Computed values

Within DFT-r2SCAN, SrAc2O4 (space group R-3m) is found to have an atomic volume of 18.3 Å³ per atom.
Within DFT-HSE06, orthorhombic LiOH (space group Ama2, #40) is found to have an atomic volume of 7.7 Å³ per atom. When LiOH (P4/nmm) is measured, the volume is 9.08 Å³/atom (diffraction).
rhombohedral LiF (space group R3m, #160) was studied in DFT-HSE06, where its atomic volume equals 8.1 Å³ per atom. Measurements on LiF (Fm-3m) find a volume of 8.17 Å³/atom (diffraction).
hexagonal ZnAuTa (space group P63/mmc, #194) was studied in DFT-r2SCAN, where its atomic volume equals 16.1 Å³ per atom.
Within DFT-r2SCAN, rhombohedral Ga8Cu9La2 (space group R-3m, #166) is found to have an atomic volume of 15.4 Å³ per atom.
orthorhombic CuKF4 (space group Cmc21, #36) was studied in r2SCAN+rVV10, where its atomic volume equals 13.5 Å³ per atom.
Within DFT-r2SCAN, tetragonal Bi3La4Ca2 (space group I4/mmm, #139) is found to have an atomic volume of 33.9 Å³ per atom.
Within DFT-r2SCAN, B2C2N (space group R-3m) is found to have an atomic volume of 6.1 Å³ per atom.
hexagonal Mn2P (space group P-62m, #189) was studied in DFT-PBEsol, where its atomic volume equals 11.1 Å³ per atom. In the lab, it shows a volume of 12.26 Å³/atom (diffraction).
tetragonal MgScSi (space group P4/nmm, #129) was studied in DFT-r2SCAN, where its atomic volume equals 19.2 Å³ per atom.
trigonal TiOF2 (space group P3121, #152) was studied in DFT-PBEsol, where its atomic volume equals 13.8 Å³ per atom.
tetragonal Bi2HoO4I (space group P4/mmm, #123) was studied in DFT-PBE, where its atomic volume equals 18.9 Å³ per atom. As measured, it has a volume of 18.15 Å³/atom (diffraction).